First-principles data

orthorhombic BaPbTi2O6 [Pmm2, orthorhombic], +1.5% biaxial strain in the (100) plane by AM05 (remark: doubtful: it relaxed to a cell whose proportions differ from the given one's by over 8%) -> effective mass of electrons 0.73 m_0
monoclinic MoPAs [Cm, monoclinic] by DFT (r2SCAN) -> enthalpy of formation -0.4 eV/atom
Pd4FePt3 [I4/mmm] by EAM (force field) -> VRH shear modulus G 68.53 GPa, Young's modulus E in the Hill approximation 188.7 GPa, elastic stiffness constant C11 362.8 GPa, elastic stiffness constant C12 172.4 GPa, elastic stiffness constant C13 227.3 GPa, elastic stiffness constant C33 312.5 GPa
WCrP2Cl2 [P-6m2] by DFT-LDA (remark: doubtful: it includes the strain energy of another functional's geometry) -> enthalpy of formation -0.1 eV/atom
hexagonal ZrCo6Ge4Si2 [P-6m2, hexagonal] by DFT (PBEsol) -> electronic density of states near the Fermi level (within about 0.4 eV) 0.703 states/eV per atom
hexagonal Ge3Si [P-6m2, hexagonal] by GW (G₀W₀@PBE) (remark: doubtful: the step to a band edge, which was taken from another method's bands, may not hold here) -> theoretical min. direct gap 0.831 eV
cubic Ni2ZnGe [Fm-3m, cubic], at 1.5 GPa by PBE+SOC -> electronic density of states near the Fermi level (within about 0.2 eV) 0.464 states/eV per atom, average Fermi velocity 6.490 10⁵ m/s
orthorhombic Ga2AlAs3 [Imm2, orthorhombic], -1% biaxial strain in the (001) plane by GFN1-xTB (tight binding) -> min. optical phonon freq. at Γ (imag. as negative) 59.10 cm⁻¹
trigonal InGa7Te8 [P3m1, trigonal] by SevenNet-0+D3(BJ) (machine-learned potential) -> atomic volume 31 Å³ per atom
monoclinic GaAl3P2As2 [Pm, monoclinic] by GW (G₀W₀@PBE) -> theoretical min. direct gap 2.080 eV
tetragonal HfTaC2 [P4/mmm, tetragonal] by DFT (r2SCAN) -> electronic density of states near the Fermi level (within about 0.2 eV) 0.250 states/eV per atom, average Fermi velocity 8.582 10⁵ m/s
rhombohedral antimony [R-3m, rhombohedral] by DFT (PBE) -> density ρ 6.354 g cm⁻³, mean nearest-neighbor separation 2.953 angstrom, lattice parameter a 4.380 angstrom, lattice parameter c 11.49 angstrom, Sb-site bond length averaged over the 3 nearest neighbours 2.953 angstrom [measured: density 6684 kg/m³, or 6.684 g/cm³ (α, 293 K), a = 4.307, c = 11.273 Å (rhombohedral, hexagonal axes)]
cubic perovskite CaSnO3 [Pm-3m], at 4 GPa by MACE-MPA-0 (machine-learned potential) -> atomic volume 13 Å³ per atom [measured: CaSnO3 (Pm-3m) at ambient pressure: volume 10.97 Å³/atom (diffraction)]
hexagonal close-packed zirconium by PBEsol+SOC -> electronic density of states near the Fermi level (within about 0.2 eV) 1.020 states/eV per atom, average Fermi velocity 3.310 10⁵ m/s
SnCdO2, free-standing 2D crystal by PET-MAD-S 1.6 (machine-learned potential) -> min. optical phonon freq. at Γ (imag. as negative) 109.0 cm⁻¹
trigonal GeSSe [P3m1, trigonal] by PBE+D3(BJ) -> atomic volume 21 Å³ per atom